{"compound": "RhCaBN", "space_group": "P4/nmm, #129", "method": "r2SCAN", "density [g/cm³]": 5.37, "energy above competing phases [meV/atom]": 14, "cohesive energy [eV/atom]": 5.63, "states at Fermi level [per eV per atom]": 0.24}
{"compound": "Na2RbBP2", "space_group": "I4/mmm, #139", "method": "a fit to the RPA's screening (on r2SCAN's bands)", "inverse range of the screening [Å⁻¹]": 1.10}
{"compound": "strontium hexafluoroplumbate(IV)", "space_group": "R-3, #148", "method": "r2SCAN", "highest vibration at Γ, without the longitudinal shift [cm⁻¹]": 520, "strongest Raman line between 120 and 400 cm⁻¹ [cm⁻¹]": 221, "scattering efficiency of the strongest Raman line between 120 and 400 cm⁻¹ [10⁻⁹ per cm and steradian]": 76.2, "scattering efficiency of all the Raman lines between 120 and 400 cm⁻¹, longitudinal ones aside [10⁻⁹ per cm and steradian]": 145.0, "share of the strongest Raman line between 120 and 400 cm⁻¹ in the spectrum's area [%]": 16}
{"compound": "calcite-type scandium orthoborate", "method": "r2SCAN", "density [g/cm³]": 3.44, "cohesive energy [eV/atom]": 7.02, "measured": "density 3.45 g/cm³ (calcite type)"}
{"compound": "HoCoPd6", "space_group": "Fm-3m", "method": "r2SCAN", "remark": "4f moments left out; the magnetic order is undecided", "largest atomic moment [μB]": 2.40, "magnetisation [T]": 0.28, "size of the spin polarisation at Fermi level [%]": 31, "lead of parallel spins over the best other order [meV per magnetic atom]": 1}
{"compound": "strontium trisulfide", "space_group": "P-421m, #113", "method": "HSE06", "calculated band gap [eV]": 2.57}
{"compound": "Al2NiSc", "space_group": "Cmcm, #63", "method": "PBEsol, Reuss's bound at 300 K", "Reuss bulk modulus at 300 K by PBEsol [GPa]": 108}
{"compound": "Be4Pt3", "space_group": "I4/mmm, #139", "method": "r2SCAN+rVV10", "net magnetic moment [μB/atom]": 0.00}
{"compound": "KNaH2", "space_group": "R-3m", "method": "r2SCAN", "density [g/cm³]": 1.49, "energy above competing phases [meV/atom]": 37, "cohesive energy [eV/atom]": 1.91}
{"compound": "SrAsH", "space_group": "R3m", "method": "r2SCAN", "volume [Å³/atom]": 22.4}
{"compound": "SiSbH", "space_group": "Cmc21, #36", "method": "HSE06+D3", "formation energy [eV/atom]": 0.12}
{"compound": "MoSiAs2", "space_group": "I-42d, #122", "method": "r2SCAN", "density [g/cm³]": 5.12, "energy above competing phases [meV/atom]": 581, "states at Fermi level [per eV per atom]": 0.34}
{"compound": "scheelite-type NaIO4", "space_group": "I41/a", "method": "r2SCAN", "formation energy [eV/atom]": -0.73, "measured": "formation enthalpy -429.3 kJ/mol (298.15 K)"}
{"compound": "vacancy-ordered double perovskite rubidium hexachlorotitanate(IV)", "method": "r2SCAN+rVV10", "volume [Å³/atom]": 26.5, "measured": "volume 27.13 Å³/atom (diffraction)"}
{"compound": "lithium indium double tungstate", "space_group": "C2/c, #15", "method": "r2SCAN, of the electrons alone, at long wavelengths", "refractive index": 2.089, "birefringence": 0.153}
{"compound": "dilithium tetrafluoroberyllate", "space_group": "Pnma, #62", "method": "r2SCAN+rVV10", "density [g/cm³]": 1.90, "energy above competing phases [meV/atom]": 45, "cohesive energy [eV/atom]": 4.84}
{"compound": "beta-lithium aluminide", "method": "r2SCAN", "mean ε2 of the transitions between bands from 800 to 2500 nm": 9.2, "mean absorption of a small sphere in water from 700 to 1350 nm [μm² per μm³]": 1.1, "mean absorption of a small sphere in water from 400 to 700 nm [μm² per μm³]": 6.2}
{"compound": "La3B2N3", "space_group": "P2/m, #10", "method": "r2SCAN", "volume [Å³/atom]": 15.9}
{"compound": "BaNiGeN", "space_group": "P4/nmm", "method": "r2SCAN", "density [g/cm³]": 6.40, "cohesive energy [eV/atom]": 4.38, "states at Fermi level [per eV per atom]": 0.56}
{"compound": "CeLa2O5", "space_group": "R-3m, #166", "system": "temperature: 300", "method": "PBEsol", "share of the heat-carrying phonons' scattering that is by four-phonon collisions at 300 K by the Boltzmann equation in PBEsol [%]": 11, "free path beyond which half of the heat is carried at 300 K by the Boltzmann equation in PBEsol [nm]": 12.2}
{"compound": "NbMnO4", "space_group": "I41md, #109", "method": "r2SCAN+rVV10", "density [g/cm³]": 5.31, "cohesive energy [eV/atom]": 6.20, "measured": "NbMnO4 (rutile, P42/mnm): density 5.02 g/cm³ (293 K, pycnometry)"}
{"compound": "R-diniobium pentoxide", "method": "r2SCAN, of the electrons alone", "birefringence": 0.086, "refractive index": 2.181, "measured": "Nb2O5 (B, C2/c): refractive index 2.64 (at 632.8 nm)"}
{"compound": "RbLiZnS2", "space_group": "I-4m2", "method": "r2SCAN", "mean lattice thermal conductivity with one isotope of each element at 300 K by the Boltzmann equation in r2SCAN [W/(m K)]": 2.92, "share of the heat-carrying phonons' scattering that is by four-phonon collisions at 300 K by the Boltzmann equation in r2SCAN [%]": 17}
{"compound": "PbTlBO3", "space_group": "P3, #143", "method": "r2SCAN", "volume [Å³/atom]": 20.2}